Calculated properties

Q: What does HSE06 give for a (11-20) slab of SrCeO₃ (P3m1, trigonal) (3.9 Å thick film)?
A: The ionization energy is 5.41 eV.

Task: estimate the PBE result for a (0001) slab of hexagonal LaCl₃ (8.7 Å thick film).
Answer: ionization energy 7.22 eV

Task: estimate the rVV10 result for a two-dimensional crystal of 3R-MoSe₂ (4L) (remark: doubtful).
Answer: ionization energy 5.10 eV

Q: What does PBE+D3(BJ) give for a (11-20) slab of Cd₂AsCl (R3m, rhombohedral) (6.6 Å thick film)?
A: The ionization energy is 5.31 eV.

Task: estimate the PBE0@PBE result for a two-dimensional crystal of AgP₂BiSe₆ (R-3, rhombohedral) (3L) (remark: doubtful: the k-mesh, or the interpolation on it, may be too coarse).
Answer: ionization energy 6.39 eV

Q: What does HSE06@PBE give for a (11-20) slab of BaAg₂S₂ (P-3m1, trigonal) (6.6 Å thick film)?
A: The ionization energy is 4.76 eV.

Task: estimate the PBE+U result for a (1 1 0) slab of anatase TiO₂ (4.0 Å thick film).
Answer: ionization energy 5.93 eV
In experiments on TiO2 (anatase, I41/amd), the ionisation energy is 7.3 eV (valence band maximum relative to vacuum).

Q: What does LAK give for a (0 1 0) slab of demicheleite-(I) (BiSI) (Pnma, orthorhombic) (6.2 Å thick film)?
A: The ionization energy is 5.80 eV.
In experiments on BiSI (Pnma), the ionisation energy is 6.1 eV (approximate; BiOI contamination observed on sample surface).

Q: What does LDA give for a (1 0 0) slab of SnPbSeTe (P4/nmm, tetragonal) (6.6 Å thick film)?
A: The ionization energy is 4.41 eV.

Q: What does LDA give for a two-dimensional crystal of WMoO₆ (Pmn2₁, orthorhombic) (2L)?
A: The ionization energy is 9.07 eV.

Q: What does LDA give for a (10-10) slab of WZ GaAs (14.0 Å thick film)?
A: The ionization energy is 5.01 eV.
Experiment gives GaAs (F-43m) an ionisation energy of 5.5 eV (sum of gap and electron affinity).

Task: estimate the r2SCAN+D4 result for a (1 1 0) slab of BeTe (F-43m, cubic) (17.8 Å thick film).
Answer: ionization energy 5.45 eV

Q: What does PBEsol give for a two-dimensional crystal of W₂MoS₃Se₃ (Cm, monoclinic) (2L) (remark: doubtful)?
A: The ionization energy is 5.32 eV.

Task: estimate the PBE result for a (1 1 0) slab of Ti₂N₂O (Cmc2₁, orthorhombic) (20.8 Å thick film) (remark: doubtful: the cells may differ in a second way, such as a distortion that only some of them made, so their differences needn't come from the stated change).
Answer: ionization energy 3.79 eV

Q: What does PBE give for a (11-20) slab of InGaAsSb (R3m, rhombohedral) (8.8 Å thick film)?
A: The ionization energy is 4.75 eV.

Task: estimate the HSE06@PBE result for a (0 1 0) slab of ZrGeO₄ (Cmmm, orthorhombic) (13.4 Å thick film).
Answer: ionization energy 8.72 eV

Q: What does HSE06@PBE give for the (010) surface of CdAs (Pbca) (3.9 Å film)?
A: The ionization energy is 4.84 eV.

Q: What does PBE+D3(BJ) give for a (1 0 0) slab of ZnSnN₂ (Pca2₁, orthorhombic) (11.8 Å thick film)?
A: The ionization energy is 5.07 eV.

Q: What does PBEsol give for a sheet of BiSbI5Br (remark: doubtful)?
A: The ionization energy is 6.23 eV.

Q: What does PBE give for a (11-20) slab of InAlN₂ (P3m1, trigonal) (8.3 Å thick film)?
A: The ionization energy is 5.25 eV.

Task: estimate the PBE result for a (1 0 0) slab of matlockite-type BaFI (6.9 Å thick film).
Answer: ionization energy 4.48 eV

Task: estimate the r2SCAN result for a two-dimensional crystal of orthorhombic GeSe (3L).
Answer: ionization energy 4.73 eV
Experimentally, GeSe (orthorhombic (GeS-type, Pnma)) has an ionisation energy of 5.47 eV (photoemission).

Q: What does PBE give for a two-dimensional crystal of WSSe (remark: doubtful)?
A: The ionization energy is 5.78 eV.

Q: What does PBEsol give for a (110) film of Cs2PtBr6 (about 8 Å thick, with I for the outermost Br)?
A: The ionization energy is 5.64 eV.